Computed values

1. PdTeSe (P21/c): PBE a-axis lattice constant 6.730 Å, b 6.361 Å, unit-cell edge length c 6.498 Å, mass density 7.474 g/cm^3, mean nearest-neighbor separation 2.595 Å, conventional unit cell angle β 90.81 degrees
2. CoAgAl2 (P4/mmm), under biaxial strain of -3.6% in the (001) plane: PBEsol a-axis lattice constant 2.752 Å, unit-cell edge length c 7.079 Å, mass density 6.839 g/cm^3, mean nearest-neighbor separation 2.510 Å, shortest Ag nearest-neighbour distance 2.752 Å, d_max from Ag to its first coordination shell 2.852 Å
3. silver(I) metaphosphate (R3m): rev-vdW-DF2 a-axis lattice constant 5.510 Å, mass density 4.538 g/cm^3, mean nearest-neighbor separation 1.693 Å
4. In5AlP3As3 (P3m1): PBEsol a-axis lattice constant 4.183 Å, unit-cell edge length c 20.49 Å, mass density 4.915 g/cm^3, mean nearest-neighbor separation 2.536 Å, shortest P nearest-neighbour distance 2.539 Å, d_max from P to its first coordination shell 2.555 Å
5. Cr6RuIrN2 (P4/mmm), under biaxial strain of +2% in the (001) plane: PBE a-axis lattice constant 3.884 Å, unit-cell edge length c 7.533 Å, mass density 9.252 g/cm^3, mean nearest-neighbor separation 2.071 Å, shortest Ir nearest-neighbour distance 2.707 Å, d_max from Ir to its first coordination shell 2.747 Å
6. Sn3Ge3N8 (Pm), under biaxial strain of -1.5% in the (001) plane: PBEsol a-axis lattice constant 8.033 Å, b 3.206 Å, unit-cell edge length c 8.373 Å, mass density 5.901 g/cm^3, mean nearest-neighbor separation 1.905 Å, shortest Sn nearest-neighbour distance 1.980 Å
7. Hf2Si2PI (P4mm), -2% uniaxial deformation along [001]: PBEsol a-axis lattice constant 3.574 Å, unit-cell edge length c 8.676 Å, mass density 8.555 g/cm^3, mean nearest-neighbor separation 2.662 Å, shortest P nearest-neighbour distance 2.656 Å, d_max from P to its first coordination shell 2.656 Å
8. SnSSe (P-3m1): PBE+D3(BJ) a-axis lattice constant 3.754 Å, unit-cell edge length c 11.80 Å, mass density 5.297 g/cm^3, mean nearest-neighbor separation 2.657 Å; vs experiment: a = 3.716 Å (CdI2 type (C6))
9. In5P2Sb3 (R3m): PBEsol a-axis lattice constant 4.428 Å, unit-cell edge length c 54.40 Å, mass density 5.399 g/cm^3, mean nearest-neighbor separation 2.670 Å, shortest In nearest-neighbour distance 2.541 Å, d_max from In to its first coordination shell 2.832 Å
10. Au3CuSn4 (P2/m), -1.5% uniaxial strain along [001]: r2SCAN a-axis lattice constant 5.469 Å, b 4.363 Å, unit-cell edge length c 7.330 Å, mass density 10.72 g/cm^3, mean nearest-neighbor separation 2.745 Å, shortest Au nearest-neighbour distance 2.735 Å
11. ε-Cu3Sn (Pmmn), under biaxial strain of +0.75% in the (001) plane: LDA a-axis lattice constant 4.240 Å, b 5.427 Å, unit-cell edge length c 4.685 Å, mass density 9.530 g/cm^3, mean nearest-neighbor separation 2.569 Å, shortest Cu nearest-neighbour distance 2.535 Å; vs experiment: Cu3Sn (Pmmn): a = 4.32, b = 5.49, c = 4.74 Å (diffraction, on the paper's own axes); unstrained Cu3Sn (orthorhombic Cu3Ti type, Pmmn): density = 8.9 g/cm³
12. YW2CoO8 (P2): PBE+U a-axis lattice constant 5.222 Å, b 5.835 Å, unit-cell edge length c 9.871 Å, conventional unit cell angle β 93.30 degrees
13. CuAu-ordered Ga2SbAs: PBEsol a-axis lattice constant 4.178 Å, unit-cell edge length c 5.901 Å, mass density 5.420 g/cm^3, mean nearest-neighbor separation 2.531 Å, shortest As nearest-neighbour distance 2.503 Å, d_max from As to its first coordination shell 2.503 Å
14. EuPtAl9 (P63/mmc): PBE+U a-axis lattice constant 7.658 Å, unit-cell edge length c 8.200 Å
15. K3ZnH5 (I4/mcm), under biaxial strain of -0.75% in the (001) plane: PBEsol a-axis lattice constant 7.292 Å, unit-cell edge length c 11.04 Å, mass density 2.123 g/cm^3, mean nearest-neighbor separation 2.113 Å, shortest H nearest-neighbour distance 1.643 Å, d_max from H to its first coordination shell 2.761 Å; vs experiment: unstrained K3ZnH5 (I4/mcm): a = 7.582, c = 11.167 Å (diffraction)
16. Fe4Co3Ni (P4/mmm), +1% uniaxial strain along [110]: PBE a-axis lattice constant 4.038 Å, unit-cell edge length c 5.654 Å, mass density 8.265 g/cm^3, mean nearest-neighbor separation 2.462 Å, shortest Ni nearest-neighbour distance 2.471 Å, d_max from Ni to its first coordination shell 2.471 Å